DFT results

C<sub>18</sub>H<sub>12</sub> (space group No. 15) (at 1.5 gigapascals) was studied in rVV10, where its computed smallest direct gap equals 2.251 eV. Measurements on C18H12 (C2/c) at ambient pressure find an optical gap of 3.3 eV (20 K, transmission EELS).

Within HSE06, CsRb3Gd4S8 (space group R-3m) is found to have a hole mass (harmonic mean over directions) of 0.532 m_e, a shear modulus (Hill average) of 26.39 GPa, a Young's modulus (Hill average) of 65.75 GPa, an elastic constant C11 of 85.29 GPa, an elastic constant C12 of 23.66 GPa and an elastic constant C13 of 23.25 GPa.